* tetragonal BiFeO3, +2.4% uniaxial strain along [110]: r2SCAN+rVV10 net spin moment 0.00 Bohr magnetons per atom; vs experiment: BiFeO3 (perovskite): saturation moment per atom 0.01 μB (in a saturating field, 5 K, weak ferromagnetism of canted antiferromagnet, epitaxial film, SQUID magnetometry)
* Se3Zr, 2D sheet, +2.4% biaxial strain in its plane: DFT-LDA strain-induced change in total energy 8.693 meV atom⁻¹, mean in-plane 2D stress (positive = tensile) 2.577 N/m
* AuAsSe4 (space group C2/c): OFR2 (remark: doubtful: it includes the strain energy of another functional's geometry) E_form 0.04 eV/atom
* P12Zr (space group Fm-3m, #225): r2SCAN meta-GGA crystallographic density D_x 3.025 g/cc, mean distance to the closest neighbouring atom 2.230 angstrom, lattice constant a 10.05 angstrom, ⟨d⟩ from the P site to its 5 NNs 2.423 angstrom
* Ga2SrZn2 (space group P4/nmm, #129): MACE-MPA-0 (machine-learned potential) G_H 26.82 GPa, modulus of elasticity (Hill average) 67.10 GPa, elastic stiffness coefficient c11 81.71 GPa, elastic stiffness coefficient c12 15.28 GPa, elastic stiffness coefficient c13 34.73 GPa, elastic stiffness coefficient c33 72.39 GPa
* C2NbZr2 (space group Immm, #71): DFT (PBEsol) compression modulus 188 GPa
* Al2MgY3 (space group P4/mmm, #123): HSE06 hybrid DFT E_form -0.39 eV/atom
* arsenopyrite-type RhSb2, -2.4% uniaxial strain along [100]: DFT (PBEsol) average volume per atom 21.4 Å³/atom; vs experiment: unstrained RhSb2 (P21/c): volume 21.58 Å³/atom (diffraction)
* thortveitite-type Mg2As2O7 (space group C2/m): DFT (PBEsol) reciprocal of the direction-averaged inverse hole effective mass 1.323 m₀, median energy of optical excitations 9.762 eV
* HgI (space group Pm-3m, #221), at 0.5 GPa: HSE06+D3(BJ) calculated energy band gap 0.00 eV; vs experiment: HgI (I4/mmm): band gap 2.37 eV (at 300 K, by optical absorption, on a single crystal)
* CoFe5Ni2 (space group I4/mmm, #139): r2SCAN meta-GGA (remark: doubtful: it includes the strain energy of another functional's geometry) E_form -0.03 eV/atom
* Nb3Ta5 (space group P4/mmm, #123): SOGGA electronic DOS in a window of about ±0.2 eV centered on the Fermi energy 1.412 states/eV per atom